Simulation summary

* monoclinic NbTaZr2O8F2 (No. 3): DD-RSH-CAM computed smallest direct gap 6.316 eV
* orthorhombic Sn2MnTiO8 (No. 71): rVV10+U net magnetic moment 0.2 μB per atom
* monoclinic ZnBeCd2S3Se (No. 6): r2SCAN meta-GGA volume 22 Å³ per atom
* GeV2C2Sn (P3m1): HSE06 hybrid DFT computed band gap 0.0 eV
* trigonal Pt2NbSSe5 (No. 156): rVV10 bulk modulus 46 GPa
* tetragonal MgO (No. 87): AFQMC cohesive energy 4.977 eV/atom [expt.: MgO (Fm-3m): cohesive energy 5.225 eV per atom]
* rhombohedral NiCdC2O6 (No. 148), -2% biaxial strain in the (0001) plane: SevenNet-0 (machine-learned potential) energy relative to the unstrained cell 5.103 meV/atom, mean in-plane stress, positive in tension -3.847 GPa
* rhombohedral Au3Ba2 (No. 166): BEEF-vdW volume 34 Å³ per atom
* Ag2CuAl (Pmmm): LAK (remark: doubtful: it relaxed to a cell whose proportions differ from the given one's by over 8%) volume 16 Å³ per atom
* hexagonal BeLiAs (No. 186): MS-B86bl volume 14 Å³ per atom [expt.: BeLiAs (P4/nmm): volume 14.57 Å³/atom (diffraction)]
* Mg3PBr3 (Pm-3m): DFT-LDA formation energy -1.5 eV per atom
* triclinic AlInLi2SeS3 (No. 1), +1.6% biaxial strain in the (001) plane: M08-HX computed smallest direct gap 5.922 eV
* orthorhombic ZrSi2 (No. 63), at 9 GPa: PET-OMat-S (machine-learned potential) volume 16 Å³ per atom [expt.: ZrSi2 (Cmcm) at ambient pressure: volume 16.71 Å³/atom (diffraction)]
* orthorhombic MgCa2PAs (No. 36): r2SCAN meta-GGA hole mass (harmonic mean over directions) 1.101 m_e, shear modulus (Hill average) 33.87 GPa, Young's modulus (Hill average) 83.22 GPa, Poisson's ratio (Hill average) 0.229, longitudinal speed of sound in a polycrystal 5.817 km/s
* trigonal VTa5C3 (No. 156): GGA-PBEsol resistivity at 300 K 23 μΩ cm
* Cs3Na3As2 (R-3m): r2SCAN meta-GGA formation energy -0.5 eV per atom
* cubic TaTlRa2O6 (No. 225): LAK formation energy -2.7 eV per atom
* rhombohedral BiAlCdS (No. 160): GGA-PBEsol volume 28 Å³ per atom
* cubic PtPdCa2 (No. 225): revTPSS (remark: doubtful) mean Fermi velocity 5.495 10⁵ m/s
* trigonal BaPBiO6 (No. 149): HSE06 hybrid DFT volume 14 Å³ per atom
* AuInTe2 (I-42d): DFT-LDA volume 31 Å³ per atom
* monoclinic Na2Ge2O5 (No. 12): GGA-PBEsol computed smallest direct gap 2.110 eV
* BaAlGaSiSe6 (P1): GGA-PBEsol (remark: doubtful) hole mass (harmonic mean over directions) 0.847 m_e
* monoclinic InMg2NaSe3S (No. 8): HSE06 hybrid DFT highest zone-centre vibration of the computed cell 315.0 cm⁻¹, energy of mixing from NaMg2InSe4 and NaMg2InS4 in the I-42m structure 2.084 meV/atom
* triclinic Ga2Si4O11 (No. 2): MACE-MPA-0+D3(BJ) (machine-learned potential) (remark: without LO-TO splitting) highest zone-center phonon frequency 1073 cm⁻¹
* monoclinic BiSbSiO5 (No. 8): GGA-PBEsol static dielectric constant 38
* beta-As2Te3 (No. 166), +1.6% biaxial strain in the (0001) plane, other dimensions held: BEEF-vdW (remark: without LO-TO splitting) highest zone-center phonon frequency 186 cm⁻¹ [expt.: unstrained As2Te3 (R-3m): highest zone-centre phonon 198.3 cm⁻¹ (powder, 295 K, Raman scattering)]
* AgCuPS4 (I-4): PET-OMAD-S (machine-learned potential) shear modulus (Hill average) 9.46 GPa, Young's modulus (Hill average) 26.48 GPa, elastic constant C11 53.84 GPa, elastic constant C12 34.67 GPa, elastic constant C13 42.13 GPa, elastic constant C33 48.91 GPa
* tetragonal LiBSe2 (No. 122), at 1.5 GPa: SevenNet-0+D3(BJ) (machine-learned potential) volume 17 Å³ per atom
* Zn2Ga2Sn2Sb5P (C2): r2SCAN meta-GGA density of states within about 0.4 eV of the Fermi level 0.078 states/eV per atom
* tetragonal Hf4CN2 (No. 119): HSE06 hybrid DFT volume 14 Å³ per atom
* tetragonal WO3 (No. 130), +2% biaxial strain in the (001) plane, other dimensions held: r2SCAN meta-GGA computed band gap 0.9 eV [expt.: unstrained WO3 (monoclinic): band gap 2.6 eV (approximate value)]